DFT results

Formula, Symmetry, System, observed, Method, Remark, Result
MoSiTa, "P-62m, No. 189", -, -, r2SCAN meta-GGA, -, D(E) averaged from about 0.2 eV below to about 0.2 eV above E_F 0.322 states/eV per atom
LaYSbBi, R3m, +2% uniaxial strain along [11-20], -, r2SCAN meta-GGA, -, ⟨ε_⊥⟩ -0.578 %
Sc5Ag4Zn, P4/mmm, -, -, HSE06 hybrid DFT, -, mean atomic volume 20 Å³ per atom
Cd3S2Te2Zn, "R3m, No. 160", -, -, r2SCAN+rVV10, -, ΔH_f -0.7 eV atom⁻¹
CsNa2O4V, "I-42m, No. 121", -, -, LDA+U, -, computed minimum direct band gap 3.976 eV
Au2KP, "I-42d, No. 122", "+1.5% (001) biaxial strain, out-of-plane dimension fixed", -, HSE06 hybrid DFT, doubtful, computed E_g 1.6 eV
XeC2O4F2, C2/m, at 0.5 GPa, -, PET-OMat-S+D3(BJ) (machine-learned potential), -, minimum optical phonon frequency ω_min at the Γ point (imaginary modes negative) 66.50 cm⁻¹
CoFe3S6, "R-3, No. 148", -, -, N12, -, net magnetic moment μ 0.2 μB/atom
Pb7SSe5Te, "R3m, No. 160", -, -, GW (G₀W₀@r2SCAN), -, computed minimum direct band gap 0.734 eV
GeSU, "I4/mmm, No. 139", -, GeSU (P4/nmm): volume 20.11 Å³/atom (diffraction), MACE-MPA-0 (machine-learned potential), -, mean atomic volume 20 Å³ per atom
I2Pb, -, "atomically thin sheet, in-plane ε_xx = ε_yy = -0.5%", -, PET-OMat-S (machine-learned potential), -, "energy difference ΔE with respect to the unstrained lattice 0.176 meV per atom; average in-plane stress σ_2D (+ tensile, − compressive) -0.090 N/m"
IrMnRhV, "Pmmm, No. 47", +3% equibiaxial strain in (001), -, DFT (PBEsol), doubtful, mean atomic volume 13 Å³ per atom
Al2Cu3Zn, "Imma, No. 74", -2.4% equibiaxial strain in (001), -, r2SCAN meta-GGA, -, D(E) averaged from about 0.4 eV below to about 0.4 eV above E_F 0.165 states/eV per atom; mean biaxial stress (tension positive) -7.681 GPa
AgH4K3, "Imm2, No. 44", -, -, PET-OMat-S (machine-learned potential), -, mean atomic volume 21 Å³ per atom
Co2GeTi, "Pm-3m, No. 221", -, -, PBEsol+DMFT, -, max. long-lived d moment (PM state) 0.412 μ_B; largest instantaneous d-electron local moment 1.598 μ_B; ratio of the quasiparticle effective mass to the band mass 1.639
AsCs3F6, "Fm-3m, No. 225", -, -, PBE0, -, computed E_g 6.2 eV
Ti2Ir2Co2ZnAl, P-4m2, -, -, DFT (PBEsol), without LO-TO splitting, highest phonon wavenumber at q = 0 (without LO–TO splitting) 366 cm⁻¹
Al2As3Bi3Ga4, "P3m1, No. 156", -, -, PET-OMAD-S (machine-learned potential), -, Voigt–Reuss–Hill shear modulus 23.07 GPa; E_Hill 59.89 GPa; elastic tensor component C11 81.29 GPa; elastic tensor component C12 32.69 GPa; elastic tensor component C13 30.97 GPa; elastic tensor component C33 93.63 GPa
BaK2GeSSe3, P1, -, -, BEEF-vdW, doubtful: it includes the strain energy of another functional's geometry, ΔH_f -1.2 eV atom⁻¹
AsSb, "P63/mmc, No. 194", -, -, HSE12s, -, D(E) averaged from about 0.2 eV below to about 0.2 eV above E_F 0.402 states/eV per atom; mean carrier speed at the Fermi energy 10.34 10⁵ m/s
ILaO4Y2, "P4/mmm, No. 123", -, -, BEEF-vdW, -, effective mass of electrons 0.85 m_e
N4Sc2SnZn, "Pm, No. 6", -, -, r2SCAN meta-GGA, -, mean distance between the scandium site and the 4 closest atoms 2.097 angstrom
AlIn7P8, "Amm2, No. 38", -, -, PET-MAD-S 1.6 (machine-learned potential), -, mean atomic volume 25 Å³ per atom
BaPd2Sb2, "I4/mmm, No. 139", "ε_[100] = +3.6%, uniaxial", -, DFT (PBEsol), -, mean atomic volume 25 Å³ per atom